TaW3O8 (Pmmm), (100)-plane biaxial strain: -0.75% by PBEsol → volume 11 Å³ per atom
LaYO3 (R-3c) by PW91 → volume 16 Å³ per atom
purple plague (AuAl2) (Fm-3m), at 5 GPa by PBE → volume 18 Å³ per atom [observed: AuAl2 (Fm-3m) at ambient pressure: volume 18.00 Å³/atom (diffraction)]
rock-salt ZrN (Fm-3m) by revTPSS → volume 12 Å³ per atom [observed: volume 11.99 Å³/atom (diffraction)]
Pd3PtAl3Ge (R3) by PET-OMAD-S (machine-learned potential) → volume 14 Å³ per atom
Y2Co2O3S3 (P-4m2) by PBEsol → volume 15 Å³ per atom
rock-salt RbF (Fm-3m) by SCAN → volume 22 Å³ per atom [observed: volume 22.43 Å³/atom (diffraction)]
InGaSe3 (R3c) by PBE → volume 25 Å³ per atom
Cd3HgS4 (Cm) by PET-OMat-S+D3(BJ) (machine-learned potential) → volume 25 Å³ per atom
InGa3Al2Sb6 (Cm), ε_[010] = -2.4%, uniaxial by PBEsol → volume 29 Å³ per atom
Fe2Co7Ni (P3m1), (0001)-plane biaxial strain: +3% by PBE → volume 11 Å³ per atom
ordered In0.75Al0.25P0.75As0.25 (Aem2), ε_[010] = -1%, uniaxial by SevenNet-0 (machine-learned potential) → volume 25 Å³ per atom
ScTaO4 (Cmc2_1) by PBE → volume 13 Å³ per atom
InZnBiS4 (I-4), at 0.5 GPa by LDA → volume 24 Å³ per atom
CoPt (R-3m), at 4 GPa by PBEsol → volume 13 Å³ per atom [observed: CoPt (P4/mmm) at ambient pressure: volume 13.34 Å³/atom (diffraction)]
Tl2FBr (P4/mmm) by PBEsol → volume 30 Å³ per atom